crystal & space group & case & theory & remark & result & measured \\
\hline
ZrSn₃S₄Se₄ & P3m1, No. 156 & - & rev-vdW-DF2 & doubtful & hole effective mass (harmonic mean over directions) 0.514 m_e & - \\
BaSrNBr & R3m, No. 160 & - & DFT-LDA & - & atomic volume 25 Å³/atom & - \\
intermetallic Ir₅GaAl₄ & P4/mmm, No. 123 & - & HSE06 hybrid DFT & - & calculated band-gap energy 0.0 eV & - \\
intermetallic InAu₂Bi & Pm, No. 6 & under an applied pressure of 4 GPa & r2SCAN meta-GGA & without LO-TO splitting & top zone-centre optical mode 129 cm⁻¹ & - \\
HfAgGa & P-6m2 & - & PET-OMat-S (machine-learned potential) & - & polycrystalline shear modulus in the Voigt-Reuss-Hill approximation 53.01 GPa; E_Hill 138.0 GPa; C11 201.1 GPa; C12 82.83 GPa; C13 78.28 GPa; C33 166.0 GPa & - \\
intermetallic LaPtNiSn & R3m, No. 160 & - & r2SCAN meta-GGA & - & ρλ figure of merit for basal-plane transport 11.03 10⁻¹⁶ Ω m²; ρ0λ along c 29.12 10⁻¹⁶ Ω m² & - \\
Pd3CuZn2 & P4/mmm & - & MACE-MPA-0 (machine-learned potential) & - & lowest optical-branch frequency at the BZ center (negative for an imaginary mode) 90.75 cm⁻¹ & - \\
InAl2As3 & P3m1 & - & LDA (VWN) & - & calculated band-gap energy 0.6 eV & - \\
AgAuSn2 & P4/mmm & - & HSEsol & doubtful & mean magnitude of the group velocity on the Fermi surface 10.57 10⁵ m/s & - \\
Ga₄PAsSb₂ & R3m, No. 160 & under an applied pressure of 4.5 GPa & DFT (PBEsol) & without LO-TO splitting & top zone-centre optical mode 369 cm⁻¹ & - \\
SnGeSi₄ & Cm, No. 8 & - & r2SCAN+rVV10 & - & hole effective mass (harmonic mean over directions) 0.170 m_e & - \\
TiRhAl2 & P-6m2 & on the lattice of TiAgAl2 & r2SCAN meta-GGA & - & calculated band-gap energy 0.0 eV & - \\
Al₂S₂IBr & P1, No. 1 & - & PET-OMat-S+D3(BJ) (machine-learned potential) & - & highest Γ-point phonon frequency of the simulation cell 480.5 cm⁻¹ & - \\
W₂TaB₂ (tungsten tantalum boride) & P4/mbm, No. 127 & - & HSE06 hybrid DFT & - & lowest optical-branch frequency at the BZ center (negative for an imaginary mode) 84.63 cm⁻¹ & - \\
RePd8 & I4/mmm & - & MACE-MPA-0 (machine-learned potential) & - & bulk elastic modulus 185 GPa & - \\
AlBAsSb & Pmm2, No. 25 & - & PET-MAD-S 1.6 (machine-learned potential) & without LO-TO splitting & top zone-centre optical mode 564 cm⁻¹ & - \\
VNb₃C₂N₂ & P3m1, No. 156 & - & DFT (PBEsol) & - & electron-phonon resistivity at 300 K 27 uOhm cm & - \\
intermetallic AgCu₅ & R32, No. 155 & - & PET-OMAD-S (machine-learned potential) & - & formation energy from the elements 0.1 eV atom⁻¹ & - \\
NaCaTeI & R3m, No. 160 & - & HSE06+BSE & doubtful: the reference from which the result counts may be unsound & ground-state direct-exciton binding energy 0.482 eV & - \\
Ba₃SrNb₂O₉ (barium strontium niobium oxide) & P3̄m1, No. 164 & biaxially strained by +1.2% in the (0001) plane & HSE06 hybrid DFT & - & calculated minimum direct band gap 4.401 eV & - \\
half-Heusler TiIrSb & F-43m & - & RPA@r2SCAN & - & formation energy from the elements -0.8 eV atom⁻¹ & - \\
MgZnO2 & P4/nmm & at 3 GPa & HSE06 hybrid DFT & - & calculated minimum direct band gap 4.792 eV & MgZnO2 (alloy, P63mc): band gap 4.5 eV (film) \\
Cs2Pb2Br3Cl3 & Cm & - & r2SCAN meta-GGA & - & CBM effective mass 0.67 m_e & - \\
intermetallic Mg₆La₄LiAg & Fmm2, No. 42 & - & HSE06 hybrid DFT & - & electronic density of states near the Fermi level (within about 0.4 eV) 0.638 states/eV per atom & - \\